Computed values

According to vdW-DF-cx, NaLiNbSe₂ in P3m1 has an atomic volume of 22.1 Å³/atom.
According to MEAM (force field), PdCu₅ in C2/m ((010) biaxial strain, ε = -0.8%) has an atomic volume of 12.0 Å³/atom.
At the PBEsol level, AgSn in P6₃/mmc shows an atomic volume of 22.5 Å³/atom.
At the r2SCAN+SOC level, ordered Sc₀.₅In₀.₂₅Al₀.₂₅N in P4/mmm shows an atomic volume of 11.1 Å³/atom.
According to r2SCAN, ordered HgS₀.₅Te₀.₅ in P3m1 ((0001) biaxial strain, ε = -1%) has an atomic volume of 30.4 Å³/atom.
At the PBEsol level, ordered Ta₀.₂₅Nb₀.₇₅N in P6̄m2 (under uniaxial strain of +1.5% in the [0001] direction) shows an atomic volume of 10.7 Å³/atom.
At the PET-OMat-S (machine-learned potential) level, Ti₃GaN₄ in Pm3̄m shows an atomic volume of 9.8 Å³/atom.
According to PET-MAD-S 1.6 (machine-learned potential), ordered Cd₀.₅Zn₀.₅O in P4̄m2 (under uniaxial strain of -1.5% in the [100] direction) has an atomic volume of 13.8 Å³/atom.
At the PBEsol level, ScInY₂O₆ in R3 shows an atomic volume of 13.1 Å³/atom.
In the lab, unstrained SiO2 (P3221) shows a volume of 12.56 Å³/atom (diffraction). At the PBEsol level, low quartz (SiO₂) (under uniaxial strain of +1.2% in the [0001] direction) shows an atomic volume of 13.0 Å³/atom.
According to PBE, SiTa in I4̄m2 has an atomic volume of 16.9 Å³/atom.
According to r2SCAN, Hg₂AsBr in R3̄m has an atomic volume of 25.7 Å³/atom.
According to PBEsol, ZrTa₅C₆ in P2/m ((001) biaxial strain, ε = -1%) has an atomic volume of 11.1 Å³/atom.
According to PBEsol, KCo2Zn9 in P6/mmm (at 9 GPa) has an atomic volume of 13.6 Å³/atom.
When CsPb2Cl5 (I4/mcm) is measured, the volume is 30.19 Å³/atom (223 K, diffraction). At the PBEsol level, tetragonal CsPb₂Cl₅ in I4/mcm shows an atomic volume of 29.6 Å³/atom.
At the r2SCAN level, LiCuTi₄S₈ in F4̄3m (under uniaxial strain of -1% in the [111] direction) shows an atomic volume of 18.0 Å³/atom.
At the PBE+U level, CrBSnO₅ in P3₁21 shows an atomic volume of 13.3 Å³/atom.
Experimentally, RbCl (Fm-3m) at ambient pressure has a volume of 35.63 Å³/atom (diffraction). According to PET-OMat-S (machine-learned potential), rock-salt RbCl in Fm3̄m (pressure: 1 GPa) has an atomic volume of 35.4 Å³/atom.
At the PET-MAD-S 1.6 (machine-learned potential) level, Ga₂YB₃N₆ in P3m1 shows an atomic volume of 9.5 Å³/atom.
Experimentally, Ni2CuSn (Fm-3m) has a volume of 13.05 Å³/atom (diffraction). At the MACE-MPA-0 (machine-learned potential) level, Heusler Ni₂CuSn shows an atomic volume of 13.3 Å³/atom.
According to PET-MAD-S 1.6 (machine-learned potential), WMoGeSi3 in Amm2 has an atomic volume of 13.7 Å³/atom.
In experiments on unstrained Li2Te (Fm-3m), the volume is 22.93 Å³/atom (diffraction). According to PBEsol, antifluorite Li₂Te (under uniaxial strain of -1.5% in the [001] direction) has an atomic volume of 22.2 Å³/atom.
According to CHGNet 0.3.0 (machine-learned potential), ScMg2Se3F in P-6m2 (-1.5% biaxial strain in the (0001) plane) has an atomic volume of 18.8 Å³/atom.
According to PBEsol, ZrPt₆Si₆ in P6/mmm (pressure: 10 GPa) has an atomic volume of 14.7 Å³/atom.